Calculated properties

ilmenite-type calcium metastannate, Ga atom occupying a Sn lattice site (GaSn), doped with 25% gallium by HSE06 -> calculated widest gap near the Fermi level 4.432 eV, calculated gap between filled and empty levels 0.059 eV, net spin moment of the cell 1 μB, largest spin moment on one atom 0.198 μB; vs experiment: undoped CaSnO3 (R-3): band gap = 4.4 eV (powder, optical absorption)
ZrPS [C2/m], Te substituting for S, 1 in 10 by LAK -> density of states within about 0.4 eV of the Fermi level 0.167 states/eV per atom
(010)-oriented orthorhombic HfTa₂C₂ surface [Immm], slab thickness = 6.5 Å by r2SCAN -> density of states within about 0.2 eV of the Fermi level 0.386 states/eV per atom
trigonal Co₆Ni₇Cu [P3m1] by HSE06 (remark: doubtful: the cell isn't fully relaxed) -> density of states within about 0.4 eV of the Fermi level 0.402 states/eV per atom, spin polarisation near the Fermi level -44.54 %, largest spin moment on one atom 2.141 μB
monoclinic Ba₄In₄AsP₃ [Pm] by PBEsol -> volume 29.6 Å³ per atom
MoN [Pm-3m], neutral B interstitial, 24-atom cell, Mo-rich by HSE06 (remark: doubtful: it includes the strain energy of another functional's geometry) -> formation energy -0.58 eV
Cs2SrMnBr6 [P-3m1], (10-10) surface, 13.3 Å film by r2SCAN+rVV10 -> ionization energy 5.36 eV
HfSn2PtSe8, Ga substituting for Sn (site 2 of 2) in a sheet, 1 in 6 by r2SCAN -> substitution energy 0.52 eV